[DFT-r2SCAN] BaPt(BO3)2 (space group R-3) (remark: without LO-TO splitting): ω_max(Γ) = 1266 1/cm
[r2SCAN+U] FePO4 (space group Cmcm) (remark: without LO-TO splitting): ω_max(Γ) = 1140 1/cm
[r2SCAN+rVV10] V2Se9 (space group C2/c) (remark: without LO-TO splitting): ω_max(Γ) = 345 1/cm
[DFT-r2SCAN] BiScTeO6 (space group P-31c) (remark: without LO-TO splitting): ω_max(Γ) = 703 1/cm
[DFT-r2SCAN] CuZn2F8 (space group C2/m) (remark: without LO-TO splitting): ω_max(Γ) = 547 1/cm
[DFT-r2SCAN] rubidium triborate (space group P2_12_12_1) (remark: without LO-TO splitting): ω_max(Γ) = 1497 1/cm
[DFT-r2SCAN] BaSrAg2Te2F2 (space group P4mm) (remark: without LO-TO splitting): ω_max(Γ) = 251 1/cm
[DFT-r2SCAN] LaIrIn2 (space group Cmcm) (remark: has imaginary modes; without LO-TO splitting): ω_max(Γ) = 155 1/cm
[DFT-r2SCAN] Ta3SiC (space group Cmcm) (remark: without LO-TO splitting): ω_max(Γ) = 741 1/cm
[DFT-r2SCAN] SrPO3F (space group P21/c) (remark: without LO-TO splitting): ω_max(Γ) = 1200 1/cm; vs measured: highest zone-centre phonon = 1192 cm⁻¹ (powder, ATR infrared spectroscopy)
[DFT-r2SCAN] NbS (space group P-6m2) (remark: without LO-TO splitting): ω_max(Γ) = 365 1/cm
[DFT-r2SCAN] In2SnO5 (space group Cmcm) (remark: without LO-TO splitting): ω_max(Γ) = 759 1/cm
[DFT-r2SCAN] Ag5VO4F2 (space group Amm2) (remark: without LO-TO splitting): ω_max(Γ) = 807 1/cm
[DFT-r2SCAN] Ba3Ir2O9 (space group R-3c) (remark: without LO-TO splitting): ω_max(Γ) = 754 1/cm
[r2SCAN+U] sodium hexafluorovanadate(III) (space group P2_1/c) (remark: without LO-TO splitting): ω_max(Γ) = 545 1/cm
[DFT-r2SCAN] La4AgO7 (space group C2/m) (remark: has imaginary modes; without LO-TO splitting): ω_max(Γ) = 601 1/cm
[r2SCAN+rVV10] Ba2N2I (space group C2/c) (remark: without LO-TO splitting): ω_max(Γ) = 1265 1/cm
[DFT-r2SCAN] CaTe3O8 (space group C2/c) (remark: without LO-TO splitting): ω_max(Γ) = 752 1/cm
[r2SCAN+rVV10] MnPt3O8 (space group R-3m) (remark: without LO-TO splitting): ω_max(Γ) = 621 1/cm
[DFT-r2SCAN] KTl2Zn2F7 (space group I4/mmm) (remark: without LO-TO splitting): ω_max(Γ) = 441 1/cm
[DFT-r2SCAN] Ba2ZnWO6 (space group Fm-3m) (remark: without LO-TO splitting): ω_max(Γ) = 813 1/cm; vs measured: highest zone-centre phonon = 822 cm⁻¹ (powder, Raman)
[DFT-r2SCAN] BiScO3 (space group C2/m) (remark: has imaginary modes; without LO-TO splitting): ω_max(Γ) = 562 1/cm
[r2SCAN+rVV10] Sr3Te2Se (space group Immm) (remark: without LO-TO splitting): ω_max(Γ) = 144 1/cm
[r2SCAN+rVV10] Na2CdTeS (space group P3m1) (remark: without LO-TO splitting): ω_max(Γ) = 260 1/cm
[r2SCAN+U] Cr3Ti4(PO4)6 (space group P-1) (remark: without LO-TO splitting): ω_max(Γ) = 1195 1/cm
[DFT-r2SCAN] BaSr(O2)2 (space group C2/m) (remark: without LO-TO splitting): ω_max(Γ) = 910 1/cm
[DFT-r2SCAN] CaReO4Cl·2H2O (space group Cmcm) (remark: has imaginary modes; without LO-TO splitting): ω_max(Γ) = 3472 1/cm
[DFT-r2SCAN] silica (space group R-3) (remark: without LO-TO splitting): ω_max(Γ) = 1208 1/cm; vs measured: SiO2 (rutile (stishovite), P42/mnm): highest zone-centre phonon = 967 cm⁻¹ (Raman scattering)
[DFT-r2SCAN] LuH3 (space group P-3c1) (remark: has imaginary modes; without LO-TO splitting): ω_max(Γ) = 1446 1/cm
[DFT-r2SCAN] FePt2 (space group I4/mmm) (remark: has imaginary modes; without LO-TO splitting): ω_max(Γ) = 264 1/cm
[DFT-r2SCAN] YAgOTe (space group P4/nmm) (remark: without LO-TO splitting): ω_max(Γ) = 469 1/cm
[DFT-r2SCAN] AgSeF6 (space group Fm-3m) (remark: without LO-TO splitting): ω_max(Γ) = 474 1/cm